Simulation summary

Sn1 Ti2 (P6₃/mmc, hexagonal), (0001) plane strained biaxially by -1.5% | DFT (r2SCAN) | cell parameter a 4.659 Å | cell parameter along the c axis 5.652 Å | crystal density 6.704 g/cm3 | mean distance to the closest neighbouring atom 2.735 Å | shortest Ti–X distance (X in the first shell) 2.690 Å | largest Ti–ligand distance in the first coordination shell 3.038 Å; vs observed: unstrained Sn1 Ti2 (Ni2In type, P63/mmc): a = 4.653, c = 5.7 Å
Na3TeF (Pm-3m), +2.4% uniaxial strain along [111] | DFT (r2SCAN) | cell parameter a 4.690 Å | crystal density 3.471 g/cm3 | mean distance to the closest neighbouring atom 2.533 Å | shortest F–X distance (X in the first shell) 2.345 Å | largest F–ligand distance in the first coordination shell 2.345 Å | average transverse strain -0.485 %; vs observed: unstrained Na3TeF (Pm-3m): a = 4.703 Å (powder, X-ray diffraction)
In2SnS (I-42d), +1.5% uniaxial strain along [110] | DFT (r2SCAN) | cell parameter a 6.281 Å | cell parameter along the c axis 12.68 Å | crystal density 5.053 g/cm3 | mean distance to the closest neighbouring atom 2.696 Å | shortest S–X distance (X in the first shell) 2.666 Å | largest S–ligand distance in the first coordination shell 2.675 Å
SrHgSn (P63mc), -2% uniaxial strain along [0001] | DFT (r2SCAN) | cell parameter a 4.951 Å | cell parameter along the c axis 8.190 Å | crystal density 7.772 g/cm3 | mean distance to the closest neighbouring atom 3.059 Å | shortest Sr–X distance (X in the first shell) 3.298 Å | largest Sr–ligand distance in the first coordination shell 4.095 Å
Ge1 Li1 Rh2 (Immm, orthorhombic) | DFT (r2SCAN) | cell parameter a 4.144 Å | lattice constant b 4.145 Å | cell parameter along the c axis 5.857 Å | crystal density 9.420 g/cm3 | mean distance to the closest neighbouring atom 2.537 Å | mean Ge–neighbor distance (8 nearest neighbors) 2.537 Å
Mo5 Sc1 (C2/m, monoclinic), under 12 GPa | DFT (r2SCAN) | cell parameter a 9.973 Å | lattice constant b 3.128 Å | cell parameter along the c axis 6.254 Å | crystal density 9.418 g/cm3 | mean distance to the closest neighbouring atom 2.671 Å | shortest Sc–X distance (X in the first shell) 2.767 Å
zirconium triselenide (ZrSe₃) (P2₁/m, monoclinic) | r²SCAN+D3(BJ) | cell parameter a 5.428 Å | lattice constant b 3.759 Å | cell parameter along the c axis 9.478 Å | crystal density 5.684 g/cm3 | mean distance to the closest neighbouring atom 2.539 Å | conventional unit cell angle β 97.47 deg; vs observed: a = 5.415, b = 3.753 Å (monoclinic quasi-1D ZrSe3, 300 K, powder XRD, on the paper's own axes)
As3 Ga5 P2 (Cm, monoclinic), under 6 GPa | hybrid DFT (HSE06) | cell parameter a 12.83 Å | lattice constant b 3.869 Å | cell parameter along the c axis 9.476 Å | crystal density 5.153 g/cm3 | mean distance to the closest neighbouring atom 2.344 Å | ⟨dNN⟩ (Ga site, 4-fold coordination) 2.370 Å
NaZn2GaO4 (I-42m) | DFT (r2SCAN) | cell parameter a 4.830 Å | cell parameter along the c axis 8.384 Å | crystal density 4.881 g/cm3 | mean distance to the closest neighbouring atom 1.931 Å | shortest Zn–X distance (X in the first shell) 1.986 Å | largest Zn–ligand distance in the first coordination shell 1.986 Å
Nb1 Se4 Zr1 (P2/m, monoclinic) | r²SCAN+D3(BJ) | cell parameter a 6.186 Å | lattice constant b 3.617 Å | cell parameter along the c axis 6.298 Å | crystal density 5.892 g/cm3 | mean distance to the closest neighbouring atom 2.623 Å | conventional unit cell angle β 90.14 deg
F1 I1 Rb1 (I4/mmm, tetragonal) | hybrid DFT (HSE06) | cell parameter a 4.226 Å | cell parameter along the c axis 21.01 Å | crystal density 4.094 g/cm3 | mean distance to the closest neighbouring atom 2.668 Å
Ca1 Ge1 Hf1 O5 (C2/c, monoclinic), (001) plane strained biaxially by +2% | DFT (r2SCAN) | cell parameter a 6.966 Å | lattice constant b 9.286 Å | cell parameter along the c axis 7.409 Å | crystal density 5.665 g/cm3 | mean distance to the closest neighbouring atom 1.885 Å | shortest Ca–X distance (X in the first shell) 2.252 Å